Compound & Space group & System & Theory & Result & observed \\
\hline
Ag2MoO4 & Fd-3m & - & revTPSS & energy of formation -1.04 eV/atom & formation enthalpy = -839.3 kJ/mol, or -1.243 eV/atom \\
orthorhombic YFO & - & - & revTPSS & volume 11.2 Å³/atom & volume = 11.19 Å³/atom (diffraction) \\
ThCr2Si2-type BaPd2As2 & I4/mmm & - & BEEF-vdW & longitudinal speed of sound 3.80 km/s; transverse speed of sound 2.05 km/s; Debye temperature 241 K & BaPd2As2 (ThCr2Si2-type tetragonal, I4/mmm): Debye temperature = 137 K (single crystal, calorimetric, specific heat) \\
enargite-type copper(I) tetrathiophosphate & - & on the r2SCAN structure & B3LYP & calculated least direct gap 2.66 eV & - \\